Simulation summary

SrAl2B2Se7 in R32 | MACE-MPA-0 (machine-learned potential) | cell volume per atom: 31 Å3/atom
orthorhombic KAgPdBr4 in Pmmm, No. 47 | r2SCAN+SOC | calculated band gap: 1.0 eV
monoclinic Zn2Al5 in C2/m, No. 12, -1.5% (001) biaxial strain | MACE-MPA-0 (machine-learned potential) | cell volume per atom: 16 Å3/atom
monoclinic LiV2P2O8 in P2_1, No. 4 | PBE+U | a-axis length: 4.838 Å | unit-cell parameter b: 10.34 Å | unit-cell edge length c: 5.935 Å | angle between the a and c axes of the conventional cell: 90.80 °
BaAl2HfO6 in R32, at 6 GPa | PBE | hole effective mass (harmonic mean over directions): 1.080 m_0
Nb4AsP3 in C2, -2% biaxial strain in the (001) plane | LDA | average in-plane stress (σ_xx + σ_yy)/2 (tensile > 0): -10.34 GPa
orthorhombic TlInSeTe in Ima2, No. 46, +2% (010) biaxial strain | PET-OMAD-S (machine-learned potential) | elastic strain energy: 3.638 meV per atom | average in-plane stress (σ_xx + σ_yy)/2 (tensile > 0): 0.951 GPa
orthorhombic Ta2Nb3C5 in Immm, No. 71 | r²SCAN | d_max from Ta to its first coordination shell: 2.240 Å
orthorhombic W3VS8 in Pmm2, No. 25 | PBE+D3(BJ) | cell volume per atom: 17 Å3/atom
HfSi3O8 in P2, -1.5% biaxial strain in the (001) plane | r²SCAN | calculated band gap: 5.3 eV
monoclinic Si3CO8 in C2, No. 5, -1.5% (001) biaxial strain | PBEsol | electron effective mass m*: 0.52 m_0
cubic Ba2ZrSnO6 in Fm-3m, No. 225, lattice fixed to that of Ba2TiSnO6 | PBEsol | static relative permittivity: 22
α-Si3N4 in P31c, -0.75% biaxial strain in the (0001) plane | SevenNet-0 (machine-learned potential) | cell volume per atom: 11 Å3/atom; vs observed: unstrained Si3N4 (P31c): volume 10.49 Å³/atom (diffraction)
orthorhombic Na2Si2O5 in Ccc2, No. 37 | MACE-MPA-0 (machine-learned potential) | cell volume per atom: 14 Å3/atom; vs observed: Na2Si2O5 (P21/c): volume 12.80 Å³/atom (diffraction)
tetragonal PbGe3 in P-4m2, No. 115, lattice fixed to that of SnGe3 | SevenNet-l3i5 (machine-learned potential) | Hill shear modulus: 13.38 GPa | Young's modulus (Voigt–Reuss–Hill average): 37.77 GPa | elastic modulus C11: 88.19 GPa | elastic modulus C12: 62.48 GPa | elastic modulus C13: 63.14 GPa | elastic modulus C33: 86.88 GPa
orthorhombic Ga3AlP4 in Amm2, No. 38, +1.5% (001) biaxial strain | PBEsol | elastic strain energy: 3.587 meV per atom | average in-plane stress (σ_xx + σ_yy)/2 (tensile > 0): 1.952 GPa
monoclinic HfSnS2Se2 in Cm, No. 8, +1.6% (001) biaxial strain | PBEsol | elastic strain energy: 2.770 meV per atom | average in-plane stress (σ_xx + σ_yy)/2 (tensile > 0): 1.191 GPa
RhTe in P63/mmc | MACE-MPA-0 (machine-learned potential) | cell volume per atom: 21 Å3/atom; vs observed: volume 19.51 Å³/atom (diffraction)
orthorhombic Fe2CoNi in Pmma, No. 51, +3% (010) biaxial strain | PBEsol | largest local spin magnetic moment μ_spin: 2.585 Bohr magnetons | elastic strain energy: 3.906 meV per atom | average in-plane stress (σ_xx + σ_yy)/2 (tensile > 0): 1.631 GPa
monoclinic Gd2O3, -3.6% (001) biaxial strain | PBEsol | magnetic moment per atom: 2.8 μB/atom
monoclinic GeSi2N4 in Pm, No. 6, -1.2% (100) biaxial strain | GFN1-xTB (tight binding) | electron effective mass m*: 0.86 m_0
tetragonal VO2 in I4/mmm, No. 139, magnetic moments reversed on every other (001) plane | PBE | cell volume per atom: 24 Å3/atom; vs observed: VO2 (P21/c): volume 9.84 Å³/atom (diffraction)
cubic YP in Fm-3m, No. 225 | PBEsol | cell volume per atom: 22 Å3/atom; vs observed: volume 22.57 Å³/atom (diffraction)
tetragonal PbGa in I-4m2, No. 119 | PBE | average electron speed at the Fermi level: 10.14 10⁵ m/s
cubic Fe3Au in Pm-3m, No. 221 | PBEsol | compression modulus: 186 GPa
cubic MoP in Fm-3m, No. 225 | PET-OMat-S (machine-learned potential) | cell volume per atom: 15 Å3/atom; vs observed: MoP (P-6m2): volume 14.35 Å³/atom (diffraction)
CHfSiO6 in P1 | PET-OMat-S+D3(BJ) (machine-learned potential) | cell volume per atom: 12 Å3/atom
AgBiCl4, freestanding sheet, lattice fixed to that of NaBiCl4 | PBE | VBM depth below vacuum: 6.0 eV
orthorhombic Ba2ScNbO6 in Pmm2, No. 25, -1.2% (010) biaxial strain | CHGNet 0.3.0 (machine-learned potential) | cell volume per atom: 14 Å3/atom
orthorhombic CaScMnO4 in P2_12_12_1, No. 19 | PBE+U | a-axis length: 5.645 Å | unit-cell parameter b: 6.692 Å | unit-cell edge length c: 10.09 Å
SnSi3C4 in P3m1 | PBE0 | calculated band gap: 2.6 eV
PbGeCSi in Pm | PBEsol | a-axis length: 6.736 Å | unit-cell parameter b: 3.171 Å | unit-cell edge length c: 8.160 Å | crystallographic density D_x: 6.241 g/cm^3 | mean nearest-neighbor separation: 2.087 Å | angle between the a and c axes of the conventional cell: 102.4 °